First-principles data

GGA-PBEsol run on MgCdSe2 in P-4m2, +0.75% biaxial strain in the (100) plane finished: V/N = 27.3 Å^3/atom
r2SCAN meta-GGA run on La2Sc4In3Ga3 in I4/mmm finished: V/N = 23.2 Å^3/atom
PET-MAD-S 1.6 (machine-learned potential) run on AlSiCN in P3m1, at 8 GPa finished: V/N = 10.0 Å^3/atom
MACE-MPA-0+D3(BJ) (machine-learned potential) run on lanthanum indate in P63/mmc, no. 194, ε_[11-20] = -2%, uniaxial finished: V/N = 15.7 Å^3/atom; vs lab value: unstrained LaInO3 (Pnma): volume 13.97 Å³/atom (295 K, diffraction)
r2SCAN meta-GGA run on WSnO4 in Pnna, no. 52, +1.5% equibiaxial strain in (001) finished: V/N = 14.0 Å^3/atom; vs lab value: unstrained WSnO4 (Pnna): volume 13.65 Å³/atom (diffraction)
CHGNet 0.3.0 (machine-learned potential) run on SbCrO3 in R3c, no. 161 finished: V/N = 12.8 Å^3/atom
SOGGA run on K2CdCl2Br2 in I4/mmm finished: V/N = 30.9 Å^3/atom
r2SCAN meta-GGA run on Y2PtZn in P4/mmm, no. 123 finished: V/N = 21.8 Å^3/atom
r2SCAN meta-GGA run on AgCNTe in Pnnm, no. 58 finished: V/N = 25.8 Å^3/atom
r2SCAN meta-GGA run on Ti4RhCu3 in P4mm finished: V/N = 14.4 Å^3/atom
SOGGA11 run on vanadium digermanide in I4/mmm, no. 139 finished: V/N = 15.5 Å^3/atom
GGA-PBEsol run on GaAlBNAs2 in Cm, no. 8 finished: V/N = 15.7 Å^3/atom
SOGGA run on Hg2Zn2STe3 in Pm, no. 6, pressurized to 2 GPa finished: V/N = 27.4 Å^3/atom
GFN1-xTB (tight binding) run on SnBi2Se2Te2 in R3m, no. 160, -0.8% equibiaxial strain in (0001) finished: V/N = 26.4 Å^3/atom
GGA-PBEsol run on Mg2NiAg in P4/mmm, no. 123 finished: V/N = 15.7 Å^3/atom
PET-OMAD-S+D3(BJ) (machine-learned potential) run on Ag2Ga2TeSe3 in C2, no. 5 finished: V/N = 24.7 Å^3/atom
PET-OMAD-S (machine-learned potential) run on zinc-blende CdS in F-43m, -1% uniaxial strain along [001] finished: V/N = 24.7 Å^3/atom; vs lab value: unstrained CdS (F-43m): volume 24.81 Å³/atom (diffraction)
PET-OMat-S (machine-learned potential) run on Al7P5Sb2 in R3m finished: V/N = 23.2 Å^3/atom
HSE06 hybrid DFT run on La2InCuSi2 in P-6m2, no. 187 finished: V/N = 23.6 Å^3/atom
GGA-PBEsol run on Cd2HgSeTe2 in P1, no. 1 (remark: doubtful: it relaxed to a cell whose proportions differ from the given one's by over 8%) finished: V/N = 32.2 Å^3/atom
r2SCAN meta-GGA run on Na2AgAs in Cmcm finished: V/N = 22.7 Å^3/atom; vs lab value: Na2AgAs (C2221): volume 22.60 Å³/atom (diffraction)
r2SCAN meta-GGA run on SbSO in I4/mmm, no. 139, ε_[110] = -2%, uniaxial finished: V/N = 17.3 Å^3/atom
GGA-PBEsol run on In6BiPt3 in Cm finished: V/N = 23.5 Å^3/atom
r2SCAN meta-GGA run on In6As5N in P31m, no. 157 finished: V/N = 25.8 Å^3/atom
DFT-LDA run on Li5NBr2 in Immm, no. 71 finished: V/N = 16.1 Å^3/atom
r2SCAN meta-GGA run on B31 nickel monosilicide, -1% equibiaxial strain in (100) finished: V/N = 11.8 Å^3/atom; vs lab value: unstrained NiSi (Pnma): volume 12.09 Å³/atom (diffraction)
OFR2 run on silica in R32, no. 155, pressurized to 10 GPa finished: V/N = 13.4 Å^3/atom; vs lab value: SiO2 (P3221) at ambient pressure: volume 12.55 Å³/atom (diffraction)
PET-OMAD-S (machine-learned potential) run on Hf2ZrTiSi2 in Fmm2, no. 42 finished: V/N = 17.7 Å^3/atom
GGA-PBEsol run on Ti2NbCu6 in P6/mmm, no. 191 finished: V/N = 12.9 Å^3/atom
r2SCAN meta-GGA run on scandium tantalate in I41/amd, no. 141 finished: V/N = 13.1 Å^3/atom
PBEsol+D3 run on CsNaLiLaI6 in R3, no. 146 finished: V/N = 39.0 Å^3/atom
GGA-PBEsol run on Mg2HgZnS4 in P3m1, no. 156, pressurized to 2 GPa finished: V/N = 21.7 Å^3/atom